DFT results

CrNi2Ag (P4/mmm), 10 GPa
functional: MACE-MPA-0 (machine-learned potential)
mean atomic volume: 12 Å^3/atom

Rh2CdSn3 (Fmmm)
functional: DFT-r2SCAN
mean atomic volume: 21 Å^3/atom

CaBeZn2O4 (I-42m)
functional: DFT-r2SCAN
remark: doubtful: it relaxed to a cell whose proportions differ from the given one's by over 8%
mean atomic volume: 11 Å^3/atom

BaGaPO (P3m1)
functional: TM
mean atomic volume: 22 Å^3/atom

BaGeTeO6 (P-6c2)
functional: DFT-PBEsol
mean atomic volume: 15 Å^3/atom

SbTe5 (P2/m)
functional: DFT (LDA)
mean atomic volume: 31 Å^3/atom

2H-cuprous aluminate, (11-20) in-plane biaxial strain of -2.4%
functional: DFT-PBEsol
mean atomic volume: 10 Å^3/atom
observed: unstrained CuAlO2 (P63/mmc): volume = 9.99 Å³/atom (diffraction)

Ag2CdSiSeTe3 (Cm), -3.6% biaxial strain in the (100) plane
functional: DFT-r2SCAN
mean atomic volume: 29 Å^3/atom

YNbSn (P4/nmm)
functional: rev-vdW-DF2
mean atomic volume: 24 Å^3/atom

Hf3Zn (P4/mmm)
functional: DFT-HSE06
mean atomic volume: 21 Å^3/atom

ZnRhCuSi (F-43m)
functional: DFT-PBEsol
mean atomic volume: 13 Å^3/atom

Ag2CdSnSeS3 (Pm)
functional: DFT-PBEsol
mean atomic volume: 25 Å^3/atom

Ga2Al5As5P2 (R3m)
functional: DFT-r2SCAN
mean atomic volume: 22 Å^3/atom

AlPS4 (I-4)
functional: DFT-PBEsol
mean atomic volume: 22 Å^3/atom
observed: AlPS4 (P222): volume = 23.99 Å³/atom (diffraction)

ordered MgHf0.5Ti0.5N2 (P2/m)
functional: DFT-HSE06
mean atomic volume: 10 Å^3/atom

BaSrScNbO6 (Cm), (001) in-plane biaxial strain of +1%
functional: r2SCAN+D3(BJ)-ATM
mean atomic volume: 14 Å^3/atom

silver indium sulfide (AgInS2) (P-4m2)
functional: PET-OMAD-S (machine-learned potential)
mean atomic volume: 24 Å^3/atom
observed: AgInS2 (R-3m): volume = 19.76 Å³/atom (diffraction)

Al3PAs2 (I-4m2), at 3 GPa
functional: GFN1-xTB (tight binding)
mean atomic volume: 21 Å^3/atom

Ga2STe2 (Imm2), 2 GPa
functional: r2SCAN+D4
mean atomic volume: 27 Å^3/atom

Ru3PtGeSi3 (P4mm)
functional: PET-MAD-S 1.6 (machine-learned potential)
mean atomic volume: 13 Å^3/atom

ordered Cd0.5Hg0.5Se0.25S0.5Te0.25 (Pm), uniaxial strain ε = +2% along [010]
functional: Stillinger-Weber (force field)
mean atomic volume: 28 Å^3/atom

Sc6Al2CN (Fm-3m), uniaxial strain ε = +1.2% along [111]
functional: PET-OMAD-S (machine-learned potential)
mean atomic volume: 17 Å^3/atom

CaIr2SiGe (I4mm), (100) in-plane biaxial strain of -1%
functional: DFT-PBEsol
mean atomic volume: 17 Å^3/atom

rhombohedral sulfur, 2 GPa
functional: SevenNet-l3i5+D3(BJ) (machine-learned potential)
remark: doubtful: it relaxed to a cell whose proportions differ from the given one's by over 8%
mean atomic volume: 20 Å^3/atom
observed: S (R-3) at ambient pressure: volume = 24.10 Å³/atom (diffraction)